formula; space group; system; theory; remark; result; expt.
hexagonal Sc₃ZnIn₃Si₂; P6̄2m, no. 189; -; PET-OMAD-S (machine-learned potential); -; "shear modulus (VRH average) 38.60 GPa; Hill-averaged Young's modulus 100.1 GPa; elastic stiffness coefficient c11 135.4 GPa; elastic stiffness coefficient c12 67.79 GPa; elastic stiffness coefficient c13 50.17 GPa; elastic stiffness coefficient c33 134.6 GPa"; -
trigonal ordered Ga₀.₅Al₀.₅Se₀.₅S₀.₅; P3m1, no. 156; -; MS0; -; electron effective mass m* 0.55 m₀; -
orthorhombic Ta₂Ti₂CN; Imm2, no. 44; -; HSE06; -; DOS within ~0.2 eV of EF 0.345 states/eV per atom; -
wurtz-stannite Cu₂CdSiS₄; -; at a pressure of 5 GPa; PBEsol; without LO-TO splitting; highest phonon wavenumber at q = 0 (without LO–TO splitting) 545 cm-1; -
Ca2CdSeO6; R-3; -; PBEsol; -; θD from the mean sound velocity 415.4 K; -
orthorhombic Cu₂ZnSiSe₂Te₂; Fmm2, no. 42; -2% uniaxial strain parallel to [001]; HISS; -; volume 23.7 A^3/atom; -
ScSnSbTe4; R3m; -1% uniaxial strain along [0001]; r²SCAN+rVV10; -; "lattice parameter along the a axis 4.280 Å; c-axis lattice parameter 41.31 Å; calculated density 6.049 g cm⁻³; avg. NN distance rNN 2.976 Å; smallest first-neighbour distance of scandium 2.885 Å; maximum first-shell bond length around scandium 3.034 Å"; -
cubic NbTa₂Mo; F4̄3m, no. 216; -; PET-OMAD-S (machine-learned potential); -; "longitudinal sound velocity vl (polycrystalline) 4.175 km/s; shear sound speed (polycrystalline) 1.648 km/s; θD from the mean sound velocity 216.5 K"; -
ZnCdGa4O8; C2/m; -; GFN1-xTB (tight binding); -; "shear modulus (VRH average) 37.41 GPa; Hill-averaged Young's modulus 99.47 GPa; highest zone-center phonon frequency of the computed cell 517.0 cm-1; formation energy referenced to the Imma phases of ZnGa₂O₄ and CdGa₂O₄ -27.77 meV per atom; ν (Hill average) 0.329; longitudinal sound velocity vl (polycrystalline) 4.935 km/s"; -
orthorhombic Ga₂B₃P₅; Imm2, no. 44; -; PET-OMAD-S (machine-learned potential); -; "shear modulus (VRH average) 84.87 GPa; Hill-averaged Young's modulus 206.3 GPa; ν (Hill average) 0.215; Vickers hardness (empirical model) 12.82 GPa; longitudinal sound velocity vl (polycrystalline) 7.893 km/s; shear sound speed (polycrystalline) 4.754 km/s"; -
rutile tin dioxide; P4₂/mnm, no. 136; -3% uniaxial strain parallel to [110]; PBEsol; -; theoretical minimum direct band gap 1.029 eV; unstrained SnO2 (P42/mnm): optical gap = 3.63 eV (powder, diffuse reflectance)
orthorhombic AlNi; Cmmm, no. 65; -; r²SCAN; -; volume 13.7 A^3/atom; AlNi (Pm-3m): volume = 11.96 Å³/atom (diffraction)
α-selenium dioxide; -; -; r²SCAN+D3(BJ); -; "lattice parameter along the a axis 8.330 Å; c-axis lattice parameter 5.073 Å; calculated density 4.188 g cm⁻³; avg. NN distance rNN 1.687 Å; smallest first-neighbour distance of selenium 1.629 Å; maximum first-shell bond length around selenium 1.804 Å"; a = 8.35, c = 5.05 Å (tetragonal), density = 4.161 g/cm³ (selenolite, tetragonal, 299 K, X-ray diffraction)
tetragonal LaAuZnGa₂; I4̄m2, no. 119; -; PBEsol; without LO-TO splitting; highest phonon wavenumber at q = 0 (without LO–TO splitting) 232 cm-1; -
Ni2GeO4; Fd-3m; -2% biaxial strain in the (001) plane; PET-OMat-S (machine-learned potential); without LO-TO splitting; highest phonon wavenumber at q = 0 (without LO–TO splitting) 731 cm-1; -
tetragonal Co₃RuPd₄Si₄; I4̄2m, no. 121; -; AM05; -; "DOS within ~0.4 eV of EF 0.889 states/eV per atom; electron spin polarization in an energy window around EF -30.40 %; highest spin magnetic moment among all atomic sites 0.684 μ_B"; -
rhombohedral gallium(II) sulfide; R3̄m, no. 166; -; HSE06+D3; -; volume 22.1 A^3/atom; GaS (P63/mmc): volume = 21.57 Å³/atom (diffraction)
orthorhombic Mg₂ZnO₃; Immm, no. 71; applied [010]–[100] shear of +1.2%; LDA; -; "strain energy 0.535 meV per atom; τ_shear 1.569 GPa"; -
tetragonal TaPd₆Sb; P4/mmm, no. 123; -; PBEsol; -; "lowest optical phonon frequency at Γ (imaginary shown as negative) 82.41 cm-1; ρab (phonon-limited, 300 K) 31.95 μΩ·cm; c-axis ρe-ph at room temperature 42.96 μΩ·cm; e-ph coupling constant 0.292; electron mean free path λ (300 K) 5.743 nm"; -
triclinic Sr₂TlInBr₅Cl; P1, no. 1; -; HSE06; -; theoretical band gap 4.39 eV; -
tetragonal BaPdInZn₂; I4mm, no. 107; -; rev-vdW-DF2; -; volume 23.7 A^3/atom; -
In4Bi; P-3m1; +1.6% uniaxial strain along [1-100], other dimensions held; MACE-MPA-0 (machine-learned potential); -; lowest optical phonon frequency at Γ (imaginary shown as negative) 12.94 cm-1; -
trigonal NiIr₂; P3̄m1, no. 164; -; r²SCAN; -; "Drude plasma energy ħω_p along the c axis 7.593 eV; mean ρ0 × λ over crystal directions 4.752 10⁻¹⁶ Ω m²; basal-plane resistivity scaling figure of merit (ρ0λ) 4.699 10⁻¹⁶ Ω m²; ρ × λ parallel to the c axis 4.862 10⁻¹⁶ Ω m²"; -
Ca2Tl3Al; Cm; -; r²SCAN+SOC; -; DOS within ~0.2 eV of EF 0.417 states/eV per atom; -